When PdPt₃Ag₂Ga₂ [No. 107] is calculated with PBEsol, the theoretical band gap is 0.0 eV.

When MgIn₂Se₄ [No. 111] is calculated with rMGGAC, the theoretical band gap is 2.4 eV.

We ran r2SCAN on Cd₄Al₃GaAs₄O₄ [No. 1] and found that its theoretical band gap is 0.6 eV.

When Al₂BP₂As [No. 119] ((001) biaxial strain, ε = -0.8%) is calculated with MGGAC, the theoretical band gap is 1.5 eV.

When CsZnAs [No. 12] (under 1 GPa pressure) is calculated with r2SCAN0, the theoretical band gap is 2.7 eV.

We ran HSE06 on Li₂O [No. 136] ((001) in-plane biaxial strain of +3%, no out-of-plane cell relaxation) and found that its theoretical band gap is 4.7 eV. When unstrained Li2O (Fm-3m) is measured, the band gap is 8.0 eV.

When Cd₂SiO₄ [No. 55] is calculated with PBEsol, the theoretical band gap is 1.1 eV.

When Ba₂SrZn [No. 123] is calculated with r2SCAN+D3(BJ), the theoretical band gap is 0.0 eV.